First-principles data

r²SCAN+D3(BJ) predicts that zinc-blende BeS (F-43m) (-1% uniaxial strain along [110]) has a volume of 14.2 Å³/atom.
HSE predicts that tetragonal Zr<sub>4</sub>CdAg (P4/mmm) has a volume of 22.0 Å³/atom.
PET-MAD-S 1.6 (machine-learned potential) predicts that Ba2Ga3Al (Cm) has a volume of 27.3 Å³/atom.
r²SCAN+D3(BJ) predicts that rhombohedral ordered Mg<sub>0.25</sub>Cd<sub>0.25</sub>Zn<sub>0.5</sub>Se (R3m) has a volume of 24.7 Å³/atom.
MACE-MPA-0 (machine-learned potential) gives C54-titanium disilicide ((010) biaxial strain, ε = -1%) a volume of 13.8 Å³/atom. As measured, unstrained TiSi2 (Fddd) has a volume of 14.14 Å³/atom (diffraction).
GGA-PBEsol predicts that tetragonal Ga<sub>2</sub>AlPAs<sub>2</sub> (I-4m2) ((001) biaxial strain, ε = +1.6%) has a volume of 22.2 Å³/atom.
HSE gives monoclinic strontium metaniobate (C2/m) a volume of 14.7 Å³/atom. Experimentally, SrNb2O6 (P21/c) has a volume of 13.18 Å³/atom (diffraction).
HSE predicts that tetragonal NbZn<sub>2</sub>Ga (P4/mmm) has a volume of 15.2 Å³/atom.
rVV10 gives trigonal Hf<sub>2</sub>SnSSe<sub>5</sub> (P3m1) (+0.8% uniaxial deformation along [11-20]) a volume of 25.9 Å³/atom.
rSCAN gives hexagonal-diamond germanium ((11-20) biaxial strain, ε = +2.4%) a volume of 23.9 Å³/atom. As measured, unstrained Ge (Fd-3m) has a volume of 22.63 Å³/atom (diffraction).
r²SCAN predicts that hexagonal NaAlAsH (P6<sub>3</sub>mc) (+1% uniaxial deformation along [11-20]) has a volume of 18.7 Å³/atom.
MS0 predicts that tetragonal MgZr<sub>2</sub>Rh (P4mm) (at a pressure of 3 GPa) has a volume of 19.0 Å³/atom.